Calculated properties

Compound; Space group; Case; Method; Remark; Result; observed
B1 CdO; -; -; PBEsol; -; "a 4.686 angstrom; volumetric mass density 8.287 g cm⁻³; mean nearest-neighbour (NN) spacing 2.343 angstrom; shortest nearest-neighbor distance 2.343 angstrom"; a = 4.695 Å (rock salt, X-ray diffraction), density 8.15 g/cm³ (rock-salt)
Al6PSb3As2; Pm, #6; -; PBEsol; -; m_e* 0.15 m_e; -
L10 NiFe; -; (110) surface plane, 7.0-Å-thick slab; PBE; doubtful; spin polarization around the Fermi energy -65.54 %; -
HfMoCN; P3m1; (11-20) surface, 7.4 Å film; PBEsol; -; DOS near E_F (about ±0.2 eV) 0.559 states/eV per atom; -
MoSeTe; P-3m1, #164; freestanding sheet, layer count 2; PBE; -; calculated electronic band gap 0.66 eV; -
NiAs-type PdSb; -; Sb-site Pb, site fraction 1/16; LDA; -; "a 4.070 angstrom; cell length c 5.530 angstrom; average distance from the dopant site to its 6 nearest neighbors 2.809 angstrom; per-atom volume change ΔV/V_0 0.248 %"; -
BiSbSe3; R3m, #160; -; SevenNet-l3i5+D3(BJ) (machine-learned potential); -; bulk modulus K 39 GPa; -
β-Sn3N4; -; -; MACE-MPA-0 (machine-learned potential); -; minimum optical phonon frequency ω_min at the Γ point (imaginary modes negative) -47.59 cm^-1; -
C16 Al2Cu; -; Al-site Cd, site fraction 1/16; LDA; doubtful: it includes the strain energy of another functional's geometry; substitutional energy 0.69 eV; -
2H-WSe2; P6_3/mmc, #194; W-site Bi, site fraction 1/8; PBE+D3(BJ); -; calculated energy separation between the highest filled and lowest empty states 0.000 eV; -
MoGeSi; I4mm, #107; Ge-site As, site fraction 1/9; SevenNet-0 (machine-learned potential); -; substitutional energy 0.20 eV; -
PtNiGeSi; P21/m; (010) surface, 7.2 Å film; PET-OMat-S (machine-learned potential); -; surface energy per unit area 1.29 J m⁻²; -
ZrTiSn2; Pmn21; (100) surface, 8.5 Å film; r2SCAN; -; calculated electronic band gap 0.00 eV; -
Sn3Si4; R3m, #160; Si-site Al (site 1 of 8), 12.5% Al substitution; PBEsol; -; "a 4.112 angstrom; cell length c 74.46 angstrom; average distance from the dopant site to its 4 nearest neighbors 2.610 angstrom; per-atom volume change ΔV/V_0 1.079 %"; -
Janus SnSSe; -; freestanding sheet, layer count 3; r2SCAN+rVV10; doubtful; EA 5.10 eV; -
hafnon (HfSiO4); -; (110) surface plane, 9.4-Å-thick slab; PBE; -; IP 7.86 eV; -
ordered InSbSe0.25S0.25Te2.5; P1, #1; -; r2SCAN; doubtful: the k-points may have missed a band edge, or a crossing of bands; calculated electronic band gap 0.18 eV; -
NbSn2; Fddd, #70; -; PET-MAD-S 1.6 (machine-learned potential); -; formation energy -0.11 eV/atom; -
Co2ZrSi2; I4/mmm, #139; (100) surface plane, 5.6-Å-thick slab; PBEsol; -; DOS near E_F (about ±0.2 eV) 1.015 states/eV per atom; -
stishovite (SiO2); -; -; BKS (force field); -; V/N 7.6 A^3/atom; volume 7.77 Å³/atom (diffraction)
ordered Cd0.5Zn0.5S0.5Se0.5; P3m1, #156; Cd-site Ga (next to 1 S and 3 Se), site fraction 1/8; PBE; -; "a 4.089 angstrom; cell length c 13.60 angstrom; average distance from the dopant site to its 4 nearest neighbors 2.472 angstrom; per-atom volume change ΔV/V_0 -0.252 %"; -
ordered Ta0.5Nb0.5N; Imm2, #44; (100) surface plane, 5.9-Å-thick slab; SevenNet-l3i5 (machine-learned potential); -; surface energy per unit area 2.79 J m⁻²; -
HfSSe; P3m1, #156; Se-site P (site 1 of 3), site fraction 1/12; PBE0; doubtful; "total spin moment m_s of the cell 0.000 Bohr magnetons; maximum site-projected spin moment 0.000 Bohr magnetons"; -
ordered K1.5Na0.5Ag4S3; Cm, #8; -; r2SCAN; -; "volumetric mass density 4.943 g cm⁻³; mean nearest-neighbour (NN) spacing 2.648 angstrom; a 17.14 angstrom; lattice parameter b 4.264 angstrom; cell length c 11.53 angstrom; conventional unit-cell parameter β 107.6 °"; -
V2O5; Pmmn, #59; (010) surface plane, 11.6-Å-thick slab; r2SCAN; -; EA 5.53 eV; V2O5 (Pmmn): electron affinity 6.46 eV
BaCl2; -; slab cut parallel to the (110) plane, thickness ≈ 10 Å, Ca substituted for the outermost Ba; PBEsol+D3(BJ); -; calculated lowest direct band-gap energy E_dir 4.343 eV; -
In2AlAs2Sb; Imm2; (100) surface, 6.5 Å film; r2SCAN; -; calculated lowest direct band-gap energy E_dir 0.896 eV; -
SnSi3; P3m1; (11-20) surface, 8.1 Å film, hydrogen-capped; PBE; -; surface formation energy with respect to the bulk and H2 molecules 0.097 J m⁻²; -
IrCuAl4; I422, #97; -; PET-MAD-S 1.6 (machine-learned potential); -; elastic constant C44 21.63 GPa; -
ordered In0.5Ga0.5Se; C2/m, #12; freestanding sheet, 1-layer-thick film; PBE+D3(BJ); -; EA 4.05 eV; -
HgS; P6_3mc, #186; (10-10) surface plane, 7.2-Å-thick slab; PBEsol; -; surface energy per unit area 0.30 J m⁻²; -
TaGe2; -; (0001) film, about 9 Å thick, with As for the outermost Ge; PBE; -; workfunction 4.39 eV; -